Benchmark for Ba3MnTa2O9 (P-3m1)

Lattice constant c: calculated: PBE+U 7.232 Å | experiment: 7.156 Å (perovskite, ceramic)
Lattice constant a: calculated: PBE+U 5.873 Å | experiment: 5.814 Å (perovskite, ceramic); 5.823 Å (300 K, powder X-ray diffraction)
Density: calculated: r²SCAN+U 7.66 g/cm³; r²SCAN 7.68 g/cm³ | experiment: 7.709 g/cm³ (hexagonal perovskite, ceramic, X-ray density)
Static dielectric constant: calculated: r²SCAN+U and HSE06 36.6 | experiment: 22 (perovskite, ceramic, annealed in N2, at 11.4 GHz); 27 (complex perovskite, ceramic, at microwave frequency)